First-principles data

Ba₂In₂O₅ (Pbam) was studied in HSE06 hybrid DFT, where its calculated smallest direct band-gap energy E_g,dir equals 2.73 eV, its density ρ equals 6.61 g/cm³ and its formation energy with respect to competing phases equals 26 meV per atom. Experiment gives Ba2In2O5 (Ima2) an optical gap of 2.94 eV (at an unstated temperature, by diffuse reflectance spectroscopy, on a polycrystal).
Bi₂WO₆ (C2/m) was studied in HSE06+D3, where its calculated smallest direct band-gap energy E_g,dir equals 3.40 eV, its calculated electronic band gap E_g with SOC included equals 3.09 eV, its density ρ equals 9.61 g/cm³ and its formation energy with respect to competing phases equals 22 meV per atom. In experiments on Bi2WO6 (Pca21), the density is 9.5 g/cm³.
Within HSE06 hybrid DFT, YAM (Y₄Al₂O₉) is found to have a calculated smallest direct band-gap energy E_g,dir of 6.08 eV.
LiBi9Si6O26 (P3) was studied in r2SCAN meta-GGA, where its calculated smallest direct band-gap energy E_g,dir equals 3.91 eV.
Within HSE06 hybrid DFT, MgGa₂SnN₄ (Pc) is found to have a calculated smallest direct band-gap energy E_g,dir of 2.55 eV and a calculated electronic band gap E_g with SOC included of 2.55 eV.
NaGaTe₂ (I4/mcm) was studied in HSE06 hybrid DFT, where its calculated smallest direct band-gap energy E_g,dir equals 1.10 eV and its calculated electronic band gap E_g with SOC included equals 0.83 eV.
Cu₂ZnSiSe₂S₂ (C2) was studied in HSE06 hybrid DFT, where its calculated smallest direct band-gap energy E_g,dir equals 2.47 eV and its calculated electronic band gap E_g with SOC included equals 2.43 eV.
Within HSE06+D3, KTaSBr4 (C2) is found to have a calculated smallest direct band-gap energy E_g,dir of 2.99 eV, a calculated electronic band gap E_g with SOC included of 2.76 eV, a density ρ of 4.71 g/cm³ and a formation energy with respect to competing phases of 43 meV per atom.
AgZn₂BO₄ (Pmn2₁) was studied in HSE06 hybrid DFT, where its calculated smallest direct band-gap energy E_g,dir equals 3.11 eV and its calculated electronic band gap E_g with SOC included equals 2.41 eV.
Within HSE06 hybrid DFT, NaLiBeF₄ (Pnma) is found to have a calculated smallest direct band-gap energy E_g,dir of 9.97 eV.
Sr₂(CN₂)F₂ (Cmce) was studied in HSE06 hybrid DFT, where its calculated smallest direct band-gap energy E_g,dir equals 5.20 eV and its calculated electronic band gap E_g with SOC included equals 5.20 eV.
Within HSE06 hybrid DFT, SrGa₂S₄ (Fddd) is found to have a calculated smallest direct band-gap energy E_g,dir of 4.00 eV.
ordered Mg₀.₂Hg₀.₈Se (I4̄m2) was studied in HSE06 hybrid DFT, where its calculated smallest direct band-gap energy E_g,dir equals 0.41 eV.
Within HSE06 hybrid DFT, Hg(SH)Br (P6₃mc) is found to have a calculated smallest direct band-gap energy E_g,dir of 2.09 eV and a calculated electronic band gap E_g with SOC included of 2.05 eV.
ordered Ga₀.₂₅Al₀.₇₅Sb (I4̄2m) was studied in HSE06 hybrid DFT, where its calculated smallest direct band-gap energy E_g,dir equals 1.65 eV.
Within HSE06 hybrid DFT, MnCr₂O₄ (Fd3̄m) is found to have a calculated smallest direct band-gap energy E_g,dir of 4.19 eV. Measurements on MnCr2O4 (Fd-3m) find a band gap of 2.5 eV (single crystal, 10 K, optical conductivity onset from reflectivity).
Within HSE06 hybrid DFT, Zn₂(BO₃)(OH) (P2₁) is found to have a calculated smallest direct band-gap energy E_g,dir of 5.27 eV. Experiment gives it a band gap of 5.33 eV (powder, 295 K, diffuse reflectance).
ScAsTe (Pnma) was studied in HSE06 hybrid DFT, where its calculated smallest direct band-gap energy E_g,dir equals 0.66 eV and its calculated electronic band gap E_g with SOC included equals 0.50 eV.
Within HSE06 hybrid DFT, Mg₂AsN₃ (Cmc2₁) is found to have a calculated smallest direct band-gap energy E_g,dir of 4.22 eV.
Within HSE06 hybrid DFT, RaAg2GeS4 (I-42m) is found to have a calculated smallest direct band-gap energy E_g,dir of 2.29 eV and a calculated electronic band gap E_g with SOC included of 1.69 eV.
KBiGeTe₃ (P3m1) was studied in HSE06 hybrid DFT, where its calculated smallest direct band-gap energy E_g,dir equals 1.67 eV and its calculated electronic band gap E_g with SOC included equals 0.54 eV.
CuIn2PS2 (I-4m2) was studied in HSE06 hybrid DFT, where its calculated smallest direct band-gap energy E_g,dir equals 1.04 eV, its calculated electronic band gap E_g with SOC included equals 1.04 eV, its density ρ equals 4.69 g/cm³ and its formation energy with respect to competing phases equals 15 meV per atom.
Within HSE06 hybrid DFT, Na₂TlGdCl₆ (R3̄) is found to have a calculated smallest direct band-gap energy E_g,dir of 5.43 eV.
SrNb₂O₄ (Pbcm) was studied in HSE06 hybrid DFT, where its calculated smallest direct band-gap energy E_g,dir equals 2.22 eV and its calculated electronic band gap E_g with SOC included equals 1.89 eV.
YSe₂ (Immm) was studied in HSE06 hybrid DFT, where its calculated smallest direct band-gap energy E_g,dir equals 1.49 eV and its calculated electronic band gap E_g with SOC included equals 0.88 eV.
Within HSE06 hybrid DFT, Ba₃Si₄P₆ (P2₁/m) is found to have a calculated smallest direct band-gap energy E_g,dir of 1.07 eV and a calculated electronic band gap E_g with SOC included of 1.07 eV.
ordered KTe₀.₅S₁.₅ (Pnma) was studied in HSE06 hybrid DFT, where its calculated smallest direct band-gap energy E_g,dir equals 3.25 eV and its calculated electronic band gap E_g with SOC included equals 3.03 eV.
HfSe₃ (P2₁/m) was studied in HSE06+D3, where its calculated smallest direct band-gap energy E_g,dir equals 1.04 eV, its calculated electronic band gap E_g with SOC included equals 0.54 eV, its density ρ equals 7.75 g/cm³ and its formation energy with respect to competing phases equals -58 meV per atom. In the lab, it shows a band gap of 1.02 eV.
MgTa2O6 (P42/mnm) was studied in PBE0, where its calculated smallest direct band-gap energy E_g,dir equals 5.26 eV and its density ρ equals 7.82 g/cm³. As measured, it has an optical gap of 4.28 eV (at an unstated temperature, from the absorption edge in transmission, on a single crystal).
Within HSE06 hybrid DFT, Zn₃N₂ (Ia3̄) is found to have a calculated smallest direct band-gap energy E_g,dir of 0.88 eV, a density ρ of 6.44 g/cm³ and a formation energy with respect to competing phases of 67 meV per atom. In the lab, Zn3N2 (Ia-3) shows a density of 6.22 g/cm³ (cubic, 298 K). In the lab, Zn3N2 (cubic anti-bixbyite, Ia-3) shows a band gap of 1.2 eV (film, optical transmittance and reflectance).
Within HSE06 hybrid DFT, Bi₂GeSe₄ (R3m) is found to have a calculated smallest direct band-gap energy E_g,dir of 0.49 eV.
Within HSE06 hybrid DFT, chalcopyrite MgSnAs2 (I-42d) is found to have a calculated smallest direct band-gap energy E_g,dir of 1.24 eV and a calculated electronic band gap E_g with SOC included of 1.16 eV.